Simulation summary

## tetragonal FeTe (P4/nmm)
r2SCAN results
theoretical lowest direct bandgap: 0.57 eV

## Tl3TaS4 (I-43m, no. 217)
B3LYP results
theoretical lowest direct bandgap: 3.62 eV
measured: band gap = 2.6 eV

## rock-salt BaSe (Fm-3m, no. 225), after r2SCAN+rVV10 structural relaxation
HSE06 with spin-orbit coupling results
theoretical lowest direct bandgap: 2.86 eV
measured: smallest direct gap = 3.66 eV (NaCl structure, 2 K, at X)

## tetragonal BiOCl
revPBE+D3 results
theoretical lowest direct bandgap: 2.99 eV
measured: smallest direct gap = 3.5 eV (298 K, optical absorption)

## HgIn2S4 thiospinel, single point on the r2SCAN geometry
QSGW with the vertex results
theoretical lowest direct bandgap: 1.86 eV
measured: smallest direct gap = 1.75 eV (optical reflection)

## rock-salt RbF (Fm-3m), on the r2SCAN structure
QSGW results
theoretical lowest direct bandgap: 12.31 eV
measured: band gap = 10.3 eV (NaCl structure)

## cotunnite-type SnCl2
B3LYP results
remark: it relaxed far from the starting structure
theoretical lowest direct bandgap: 4.39 eV
measured: band gap = 3.9 eV

## CsCl-type CsBr (Pm-3m, no. 221)
PBEsol results
theoretical lowest direct bandgap: 4.44 eV
measured: band gap = 7.3 eV

## K3CdB5O10 (P21/c, no. 14), single point on the r2SCAN geometry
HSE06 with spin-orbit coupling results
theoretical lowest direct bandgap: 5.72 eV

## K2O2 (Cmce, no. 64)
LAK results
theoretical lowest direct bandgap: 2.88 eV

## ilmenite NaBiO3 (R-3, no. 148), single point on the r2SCAN geometry
r2SCAN0 results
theoretical lowest direct bandgap: 3.66 eV

## Cs2ZnGe3Se8 (P212121, no. 19)
PBEsol results
theoretical lowest direct bandgap: 1.29 eV
measured: band gap = 2.31 eV (orthorhombic)

## MnGeP2 (I-42d, no. 122), single point on the r2SCAN geometry
mBJ results
theoretical lowest direct bandgap: 1.32 eV

## rock-salt EuS (Fm-3m, no. 225)
HSE06+D3 results
theoretical lowest direct bandgap: 0.67 eV

## Pb3BiV3O12 (Cc)
HSE06, corrected for spin-orbit coupling results
theoretical lowest direct bandgap: 3.68 eV

## SrSn2Se4 (Fdd2, no. 43), after r2SCAN+rVV10 structural relaxation
HSE06 with spin-orbit coupling results
remark: it relaxed far from the starting structure
theoretical lowest direct bandgap: 1.91 eV

## chalcopyrite CuInTe2, after r2SCAN+rVV10 structural relaxation
r2SCAN0 results
theoretical lowest direct bandgap: 1.85 eV
measured: band gap = 0.95 eV (chalcopyrite, 298 K)

## Cr2(SO4)3 (R-3)
HSE06 results
theoretical lowest direct bandgap: 4.85 eV

## hexagonal Na3Sb (P63/mmc)
r2SCAN+rVV10 results
theoretical lowest direct bandgap: 0.98 eV
measured: band gap = 1.1 eV (hexagonal, Na3As type, n-type)

## tetragonal Ru2Ge3
vdW-DF2 results
theoretical lowest direct bandgap: 0.42 eV
measured: band gap = 0.34 eV (tetragonal high-temperature phase, high-temperature phase, gap derived from resistivity, resistivity vs temperature)

## cubic KZnF3
vdW-DF-cx results
theoretical lowest direct bandgap: 5.56 eV

## LaSbS2Br2 (P21/c, no. 14)
HSE06 results
theoretical lowest direct bandgap: 3.19 eV

## zinc-blende BP (F-43m)
HSE06+D3 results
theoretical lowest direct bandgap: 4.40 eV
measured: BP (F-43m): smallest direct gap = 4.25 eV (film, photo- and electroreflectance)

## CuHg(SeO3)2 (P21/c, no. 14)
rVV10 results
theoretical lowest direct bandgap: 0.90 eV